At the PBEsol level, AlN:Mg,Ta (25 and 12.5 cat%, respectively), layered hexagonal structure with the layers fixed flat (film constrained in plane to the (0001) net of the wurtzite phase, equibiaxial strain 0%, alloy modeled by one Al30Mg12Ta6N48 SQS) (remark: not checked against measurements) shows a cell parameter a of 3.226 angstrom and a unit-cell edge c of 4.457 angstrom.

At the r2SCAN level, charge-compensated Gd/Ge co-doped polar orthorhombic ZrO2 (Pca2_1) with Gd on 6.25% and Ge on 3.12% of cation sites and vacancies on 1.56% of O sites (fully relaxed, single Zr29Gd2GeO63 SQS) (remark: not checked against measurements) shows a cell parameter a of 5.291 angstrom, a lattice constant b of 5.097 angstrom and a unit-cell edge c of 5.126 angstrom.

At the RPBE level, zirconium monotelluride (ZrTe) (No. 187) shows a unit-cell edge length a of 3.825 angstrom and a unit-cell edge length c of 3.910 angstrom. When ZrTe (P-6m2) is measured, a = 3.763, c = 3.862 Å (diffraction).

At the PBEsol level, h-BN-like AlN with 8.33% La substitution on the cation sublattice, layers constrained to be planar (fully relaxed, single Al44La4N48 SQS) (remark: not checked against measurements) shows a cell parameter a of 3.380 angstrom and a unit-cell edge c of 4.313 angstrom.

According to LDA, GaN:Mg,Nb (4.17 and 2.08 cat%, respectively), layered hexagonal structure with the layers fixed flat (fully relaxed, single Ga45Mg2NbN48 SQS) (remark: not checked against measurements) has a cell parameter a of 3.294 angstrom and a unit-cell edge c of 4.655 angstrom.

According to LDA, wurtzite AlN with 16.7% Zn and 16.7% Hf on the cation sublattice ((0001) film, equibiaxial strain +1%, one SQS realization, cell contents Al32Zn8Hf8N48) (remark: not checked against measurements) has a cell parameter a of 3.225 angstrom and a unit-cell edge c of 4.955 angstrom.

According to PBEsol, wurtzite Al0.75Sc0.25N with O on 6.25% of the anion sites and compensating vacancies on 2.08% of the cation sites (stress-free, one quasi-random Al35Sc12N45O3 cell) (remark: not checked against measurements) has a cell parameter a of 3.228 angstrom and a unit-cell edge c of 4.994 angstrom.

At the LDA level, zinc blende Al0.67Sc0.33N with Lu on 8.33% of the cation sites (stress-free, one quasi-random Al28Sc16Lu4N48 cell) (remark: not checked against measurements) shows a cell parameter a of 4.551 angstrom.

At the r2SCAN level, polar orthorhombic (Pca21) HfO2 with Se on 6.25% of the anion sites (unstrained Hf32O60Se4 supercell) (remark: not checked against measurements) shows a cell parameter a of 5.312 angstrom, a lattice constant b of 5.135 angstrom and a unit-cell edge c of 5.128 angstrom.

At the r²SCAN+rVV10 level, layered hexagonal phase of AlN with silicon on 6.25% of the cation sites and a compensating cation-vacancy concentration of 2.08% of those sites, constrained to stay flat (fully relaxed, single Al44Si3N48 SQS) (remark: not checked against measurements) shows a cell parameter a of 3.275 angstrom and a unit-cell edge c of 4.137 angstrom.

At the LDA level, layered hexagonal (held flat) GaN with Y on 33.3% of the cation sites (clamped to the wurtzite phase's (0001) plane at +3% biaxial strain, one quasi-random Ga32Y16N48 cell) (remark: not checked against measurements) shows a cell parameter a of 3.468 angstrom and a unit-cell edge c of 4.803 angstrom.

According to PBEsol, wurtzite GaN with La on 16.7% of the cation sites ((0001) film at +3% biaxial strain, one quasi-random Ga40La8N48 cell) (remark: not checked against measurements) has a cell parameter a of 3.416 angstrom and a unit-cell edge c of 5.215 angstrom.

According to r2SCAN, Y3Ir (No. 62) (lattice parameters ordered b > a > c) has a unit-cell edge length a of 7.243 angstrom, a lattice parameter b of 9.311 angstrom and a unit-cell edge length c of 6.447 angstrom. Measurements on it find a = 7.247, b = 9.276, c = 6.404 Å (cementite Fe3C-type orthorhombic, Pnma setting, powder XRD, on the paper's own axes).

According to r2SCAN, a random hcp Ru0.833Ir0.167 alloy has a cell length a of 2.711 angstrom, a lattice constant c of 4.279 Å, an Ir-Ir bond length (average) of 2.700 angstrom, a mean Ir-Ru bond distance of 2.686 angstrom and a Ru-Ru bond length (average) of 2.678 angstrom.

At the r2SCAN level, h-BN-like ZnO with 66.7% Mg substitution on the cation sublattice, layers constrained to be planar (film constrained in plane to the (0001) net of the wurtzite phase, equibiaxial strain -1%, alloy modeled by one Mg32Zn16O48 SQS) (remark: not checked against measurements) shows a cell parameter a of 3.230 angstrom and a unit-cell edge c of 4.569 angstrom.

According to LDA, perovskite SrTiO3 with 1 Zr for Ti in 4 formula units ((001) film at 0% biaxial strain, space group P1, pseudocubic axes a ≤ b) (remark: not checked against measurements; for one orientation of the dopants; its symmetry isn't settled) has a lattice parameter along the a axis of 3.908 angstrom, a lattice parameter b of 3.908 angstrom, a cell parameter along the c axis of 3.932 angstrom, a volume per formula unit of 60.06 Å³, an average cation–anion–cation bond angle between linked octahedra of 165.4 degrees and a maximum deviation from 90° of the angles between lattice vectors of 0.2 degrees.